{"compound": "orthorhombic Hg2CaSe2S", "space_group": "No. 36", "method": "DD-r2SCANH with spin-orbit coupling", "calculated band gap [eV]": 1.73}
{"compound": "AlS", "space_group": "R3m", "method": "r2SCAN+rVV10", "calculated band gap [eV]": 1.75}
{"compound": "chalcopyrite CuGaTe2", "space_group": "I-42d", "method": "DD-RSH-CAM with spin-orbit coupling", "calculated band gap [eV]": 1.41, "experimental value": "band gap = 1.23 eV (chalcopyrite)"}
{"compound": "CaPt5", "space_group": "P6/mmm", "method": "r2SCAN", "calculated band gap [eV]": 0.00}
{"compound": "monoclinic TaLi3O4", "space_group": "No. 13", "method": "HSE06", "calculated band gap [eV]": 6.23, "experimental value": "TaLi3O4 (alloy, Fm-3m): band gap = 4.65 eV"}
{"compound": "tetragonal ReAgO4", "space_group": "No. 88", "method": "HSE06", "calculated band gap [eV]": 3.61}
{"compound": "tetragonal SnLa2O", "space_group": "No. 129", "method": "HSE06", "calculated band gap [eV]": 0.00}
{"compound": "cubic CsYSe2O6", "space_group": "No. 205", "method": "HSE06", "calculated band gap [eV]": 5.57}